First-principles data

| Compound | Space group | Case | observed | Theory | Remark | Result |
|---|---|---|---|---|---|---|
| Nb₂P₄WZr | Pmm2 | keeping the TaNb₂WP₄ lattice | - | r2SCAN+SOC | - | electronic DOS in a window of about ±0.2 eV centered on the Fermi energy 0.334 states/eV per atom |
| AgAl₃Y₄ | Pmmm | keeping the Sc₄AgAl₃ lattice | - | TPSS | - | electronic DOS in a window of about ±0.2 eV centered on the Fermi energy 0.598 states/eV per atom |
| Au₃Ir | Pm3̄m | keeping the IrPd₃ lattice | - | r²SCAN | doubtful | electronic DOS in a window of about ±0.2 eV centered on the Fermi energy 0.690 states/eV per atom |
| GaN₂Nb₄Si | P6̄m2 | - | - | HSE | - | electronic DOS in a window of about ±0.2 eV centered on the Fermi energy 0.362 states/eV per atom |
| Ta₂V₂W₃ | R3̄m | - | - | r²SCAN | - | electronic DOS in a window of about ±0.2 eV centered on the Fermi energy 0.990 states/eV per atom |
| AgAl5 | C2/m | on the lattice of NiAl5 | - | r²SCAN | - | electronic DOS in a window of about ±0.2 eV centered on the Fermi energy 0.346 states/eV per atom; product of resistivity and electron mean free path, averaged over directions 7.452 10⁻¹⁶ Ω m² |
| Ni₄S₃Te | Pm | - | - | r2SCAN+rVV10+SOC | - | electronic DOS in a window of about ±0.2 eV centered on the Fermi energy 0.697 states/eV per atom |
| Au2AgIn | I4/mmm | - | - | GGA-PBEsol | - | electronic DOS in a window of about ±0.2 eV centered on the Fermi energy 0.310 states/eV per atom; Fermi velocity averaged over the Fermi surface 12.11 10⁵ m/s; Hill-averaged shear modulus GH 21.67 GPa; Hill-averaged Young's modulus 61.51 GPa; C11 148.0 GPa; C12 107.7 GPa |
| CdGeAs2 | P-4m2 | - | CdGeAs2 (I-42d): shear modulus 29.5 GPa, Young's modulus 74 GPa | r²SCAN | - | electronic DOS in a window of about ±0.2 eV centered on the Fermi energy 0.122 states/eV per atom; Hill-averaged shear modulus GH 26.14 GPa; Hill-averaged Young's modulus 68.56 GPa; C11 93.24 GPa; C12 35.83 GPa; C13 47.69 GPa |
| AuSiSn₂Sr | I4mm | - | - | HSE | - | electronic DOS in a window of about ±0.2 eV centered on the Fermi energy 0.215 states/eV per atom |
| CaHf₂Pt₃ | P4/mmm | - | - | HSE12s+SOC | - | electronic DOS in a window of about ±0.2 eV centered on the Fermi energy 0.478 states/eV per atom |
| Ga2NSb | Pmc21 | at 8 GPa | - | HSEsol+SOC | - | electronic DOS in a window of about ±0.2 eV centered on the Fermi energy 0.116 states/eV per atom |